Compound	Space group	System	measured	Theory	Remark	Result
AgGa2PSe2	I-4m2	-	-	LDA	-	volume per atom 22 Å3/atom
SbO2IF8	P2_1/c	at 2 GPa	-	PET-MAD-S 1.6+D3(BJ) (machine-learned potential)	without LO-TO splitting	highest Γ-point phonon frequency 840 cm⁻¹
C4H3BrN2	P2_1/c	-	-	rVV10	without LO-TO splitting	highest Γ-point phonon frequency 3085 cm⁻¹
La3CP	Cmcm	-	-	PBEsol	-	formation energy -0.6 eV/atom
ScBiS3	R3c	-1% biaxial strain in the (0001) plane	-	r²SCAN+rVV10	-	electron effective mass m* 0.70 m0
LuZnPO	R-3m	-1.2% uniaxial strain along [0001]	-	HSE06	-	volume per atom 16 Å3/atom
dihafnium sulfide (Hf2S)	P6_3/mmc	+2.25% shear strain between [0001] and [11-20]	-	r²SCAN	-	mean nearest-neighbour (NN) spacing 2.605 Å; minimum first-shell coordination distance d_min of Hf 2.605 Å; maximum distance from Hf to its first-shell neighbors 2.650 Å
barium zincate (BaZnO2)	P3_121	-1% uniaxial strain along [0001]	unstrained BaZnO2 (P3121): volume 17.00 Å³/atom (diffraction)	MACE-MPA-0 (machine-learned potential)	-	volume per atom 18 Å3/atom